Simulation summary

Compound; Space group; Case; Functional; Remark; Result; experimental value
MgScPt; Cmcm; -; MACE-MPA-0 (machine-learned potential); -; "polycrystalline shear modulus in the Voigt-Reuss-Hill approximation 37.31 GPa; Hill Young's modulus E_H 99.06 GPa; Poisson's ratio from the Hill-averaged bulk and shear moduli 0.328; polycrystalline longitudinal sound velocity 4.322 km s⁻¹; shear sound speed (polycrystalline) 2.188 km s⁻¹; Debye temperature from elastic constants 274.7 K"; -
RuSrBa2O6; I4/m, No. 87; (001) biaxial strain, ε_∥ = -1.5%, ε_⊥ = 0; r2SCAN+D3(BJ); not the ground state; calculated E_gap 0.00 eV; -
SnSrO3; Imma, No. 74; under +2.25% shear between [001] and [100]; DFT (r2SCAN); -; "lowest zone-center optical phonon frequency (negative if imaginary) 65.04 1/cm; average high-frequency dielectric constant 3.969; orientationally averaged refractive index in the long-wavelength limit 1.992"; -
GaCo2Sr2Ge; P4mm, No. 99; -; DFT-PBEsol; -; average volume per atom 21.9 Å³/atom; -
LiIr2Zr; P4/mmm, No. 123; -; DFT (LDA); -; density of electronic states g(E) within roughly 0.2 eV on either side of the Fermi level 0.523 states/eV per atom; -
2H-TaSe2; P6_3/mmc, No. 194; -; HSE06+D3(BJ); -; lowest zone-center optical phonon frequency (negative if imaginary) 22.65 1/cm; -
AlBN2; Pm, No. 6; +1% uniaxial deformation along [100]; DFT (LDA); -; lowest zone-center optical phonon frequency (negative if imaginary) 279.9 1/cm; -
VZrB4; P6/mmm, No. 191; -; DFT (r2SCAN); -; "density 5.709 g/cm^3; mean distance to the closest neighbouring atom 1.992 Å; lattice parameter a 3.076 Å; c lattice constant 6.583 Å; mean distance between the zirconium site and the 12 closest atoms 2.527 Å"; -
AuNi4Ti; F-43m, No. 216; -; hybrid DFT (HSE06); -; calculated E_gap 0.00 eV; -
wurtzite GaP; P63mc; -0.8% uniaxial strain along [11-20]; DD-RSH-CAM; -; calculated E_gap 2.15 eV; GaP (P63mc): band gap = 2.19 eV (nanostructure, film, 10 K, photoluminescence excitation)
GaMg2AgSe4; I-42m, No. 121; -; PET-OMAD-S (machine-learned potential); -; "c44 20.82 GPa; Poisson's ratio from the Hill-averaged bulk and shear moduli 0.355; polycrystalline longitudinal sound velocity 4.027 km s⁻¹; shear sound speed (polycrystalline) 1.911 km s⁻¹; Debye temperature from elastic constants 218.3 K"; -
La2AsSe; Pmmn, No. 59; -; PET-OMAD-S (machine-learned potential); without LO-TO splitting; maximum zone-center phonon frequency (no LO-TO splitting) 154 1/cm; -
Ag3SO4F; P-43m, No. 215; -; DFT (r2SCAN); -; E_f -1.02 eV/atom; -
AlMn; Cmcm, No. 63; -; hybrid DFT (HSE06); without LO-TO splitting; maximum zone-center phonon frequency (no LO-TO splitting) 363 1/cm; -
Rh2TaB4; Immm, No. 71; -; hybrid DFT (HSE06); -; average volume per atom 9.4 Å³/atom; -
Al2GaIn2Sb5; R3m, No. 160; at 0.5 GPa; DFT-PBEsol; -; calculated E_gap 0.00 eV; -
SnTlMn; I4mm, No. 107; -; DFT (r2SCAN); doubtful: it relaxed to a cell whose proportions differ from the given one's by over 8%; lowest zone-center optical phonon frequency (negative if imaginary) 34.92 1/cm; -
chalcopyrite InCuTe2; -; -; hybrid DFT (HSE06); -; calculated E_gap 0.97 eV; band gap = 0.96 eV (approximate)
BaSn2Ge2; I4/mmm; -; DFT (r2SCAN); -; average volume per atom 28.6 Å³/atom; -
IrLa6O12; R-3, No. 148; +0.8% uniaxial deformation along [0001]; hybrid DFT (HSE06); -; lowest zone-center optical phonon frequency (negative if imaginary) 83.54 1/cm; -
Cd2SiS4; I-42m; +1% uniaxial strain along [100]; DFT-PBEsol; -; "lowest zone-center optical phonon frequency (negative if imaginary) 63.18 1/cm; average high-frequency dielectric constant 5.498; orientationally averaged refractive index in the long-wavelength limit 2.345"; -
Pt3S2Se4; P-3m1; -; rev-vdW-DF2; -; lowest zone-center optical phonon frequency (negative if imaginary) 28.80 1/cm; -
AsSeCl; P6_3mc, No. 186; -; r2SCAN+D3(BJ); -; effective mass of electrons 0.31 m_0; -
NiRu2W; P4/mmm, No. 123; +2% uniaxial deformation along [001]; DFT (r2SCAN); -; average transverse strain -0.750 %; -